With r²SCAN, we obtain for GaBi₁₅Gd₁₆O₄₈ (R3, No. 146) (remark: the magnetic order is undecided) a net magnetization of 0.00 Bohr magnetons per atom.
Calculations on Sr3Au2 (R-3) with r2SCAN+rVV10 yield an average volume per atom of 32.5 Å3/atom. As measured, it has a volume of 32.59 Å³/atom (diffraction).
Calculations on pyrochlore Tc₂Nd₂O₇ with r²SCAN (remark: 4f levels left out) yield a calculated band gap of 1.48 eV.
Calculations on ordered Ag₂ZnSn₀.₁₂₅Si₀.₈₇₅O₄ (P1, No. 1) with r²SCAN yield a ρ of 6.04 g/cc, an energy above the convex hull of competing phases of 37 meV/atom and an E_coh of 4.41 eV atom⁻¹.
With the study of a defect (r2SCAN+rVV10, against HSE06's band edges), we obtain for Naᵢ in InSiAs (Imm2, No. 44) a formation energy of the defect with the Fermi level at mid-gap, under growth conditions that favour it of 1.15 eV and an energy to form the interstitial from its elemental reservoir at a mid-gap Fermi level of 0.45 eV.
With r2SCAN+rVV10, we obtain for the (011) surface of orthorhombic PtSi (Pnma) a WF of 5.03 eV. In the lab, PtSi (Pnma) shows a work function of 4.97 eV.
With r²SCAN, we obtain for MoTa₈Zr₇C₁₆ (P-1, No. 2) a ρ of 10.41 g/cc, an energy above the convex hull of competing phases of 23 meV/atom, an E_coh of 8.03 eV atom⁻¹ and an electronic density of states at the Fermi level N(EF) of 0.28 per eV per atom.
Calculations on the (110) surface of C4S2F12 (P21/c) with r2SCAN+rVV10 yield a surface formation energy of 0.13 J m-2.
With r2SCAN+rVV10, we obtain for HgK₂O₂ (001) (I4/mmm, No. 139) a semi-local DFT ionization potential (IP) of 3.26 eV and a semilocal electron affinity χ = E_vac − EC of 0.86 eV.
Calculations on Ti₃CO₃ (001) (P2₁/m, No. 11) with r²SCAN yield a WF of 3.59 eV.
Calculations on Nb₃CaO₆ (Immm, No. 71) with HSE06 yield an enthalpy of formation of -2.73 eV atom⁻¹.
Calculations on alpha-Pt₂Si (101) with r2SCAN+rVV10 yield a surface formation energy of 1.73 J m-2.